First-principles data

Q: What does vdW-DF-cx give for rhombohedral Cs2O (R-3m)?
A: The computed Eg^dir is 1.705 eV.

Task: estimate the GW (G0W0 from PBEsol) result for C14H6Br2O2 (P-1) (at 4 GPa).
Answer: computed Eg^dir 2.417 eV

Q: What does HSE06 give for orthorhombic GeSe2 (Fdd2)?
A: The computed Eg^dir is 2.624 eV.
When GeSe2 (P21/c) is measured, the band gap is 2.74 eV (at an unstated temperature).

Q: What does HSE06 give for tetragonal Al4P3Bi (I-42m)?
A: The computed Eg^dir is 1.643 eV.

Task: estimate the HSE06 result for tetragonal Mg2TeSO8 (P-4m2).
Answer: computed Eg^dir 5.193 eV

Q: What does HSE06 give for tetragonal NaAlSe2 (I-42d)?
A: The computed Eg^dir is 3.635 eV and the hole effective mass mh* harmonically averaged over directions is 0.591 m0.

Q: What does LDA give for monoclinic Mg2Zn4Se5Te (Cm) (+1% isotropic strain within the (100) plane)?
A: The computed Eg^dir is 0.837 eV.

Q: What does RS-DDH give for AgCa2GaTe4 (I-42m)?
A: The computed Eg^dir is 2.233 eV.